Calculated properties

Q: What does PBE+D3(BJ) give for NbMoS2Se2 (space group P3m1, trigonal) (ε_biax = -3.6% in the (0001) plane)?
A: The calculated bandgap energy is 0.00 eV.

Task: estimate the GGA-PBEsol result for Sc4InAl3N8 (space group C2/m).
Answer: calculated bandgap energy 0.97 eV

Q: What does r²SCAN give for ZnAl2S4 (space group Fd-3m, cubic)?
A: The calculated bandgap energy is 2.89 eV.
When ZnAl2S4 (Fd-3m) is measured, the band gap is 3.42 eV (spinel).

Task: estimate the GGA-PBEsol result for InAlN2 (space group R-3m, rhombohedral).
Answer: calculated bandgap energy 1.93 eV
In experiments on Al0.5In0.5N (alloy, wurtzite, P63mc), the optical gap is 2.56 eV (film, sputtered on sapphire, degenerate n-type 10^20-10^21 cm-3, Burstein-Moss shifted).

Task: estimate the HSE06@PBE result for GaAl5As6 (space group P3m1, trigonal).
Answer: calculated bandgap energy 1.93 eV

Q: What does LDA give for MnNiP (space group P-62m) (-1.2% biaxial strain in the (0001) plane)?
A: The calculated bandgap energy is 0.00 eV.

Q: What does GGA-PBE give for Ta4Ru2C3N3 (space group P-62m, hexagonal) (ε_biax = +1.5% in the (10-10) plane)?
A: The calculated bandgap energy is 0.00 eV.

Task: estimate the PBEsol+D3 result for MgZn4S4Se (space group R3m, rhombohedral) (ε_biax = +1.5% in the (10-10) plane).
Answer: calculated bandgap energy 1.66 eV

Q: What does r²SCAN give for SnHfSi2O8 (space group Imm2, orthorhombic) (ε_biax = +0.8% in the (001) plane)?
A: The calculated bandgap energy is 3.68 eV.

Task: estimate the GGA-PBEsol result for CdZnSnO4 (space group Imma).
Answer: calculated bandgap energy 0.20 eV

Q: What does r²SCAN give for GaSb2 (space group Pa-3)?
A: The calculated bandgap energy is 0.00 eV.

Q: What does r²SCAN give for VO2 (space group I4/mmm) (+1% biaxial strain in the (100) plane)?
A: The calculated bandgap energy is 0.00 eV.
As measured, unstrained VO2 (monoclinic) has a band gap of 0.6 eV (semiconducting phase, approximate value).

Q: What does PBE+D3(BJ) give for a two-dimensional crystal of CuSnO2 (ε = +2% along the shortest lattice translation, zero transverse strain)?
A: The calculated bandgap energy is 0.00 eV.

Task: estimate the PBE0@PBE result for chalcopyrite ZnSiAs2 (ε_biax = -2% in the (001) plane).
Answer: calculated bandgap energy 2.38 eV
As measured, unstrained ZnSiAs2 (I-42d) has a band gap of 1.7 eV.

Q: What does LDA give for rock-salt YSe (ε_biax = -1.2% in the (001) plane)?
A: The calculated bandgap energy is 0.00 eV.
As measured, unstrained YSe (Fm-3m) has a band gap of 0 eV (a metal, no gap).

Q: What does GW (G0W0@PBE) give for SiGe (space group Pmma, orthorhombic)?
A: The calculated bandgap energy is 0.86 eV.
In the lab, Si0.5Ge0.5 (alloy, amorphous) shows an optical gap of 1.43 eV (film, hydrogenated a-Si,Ge:H, about 50 at.% Ge, magnetron sputtered, Tauc plot).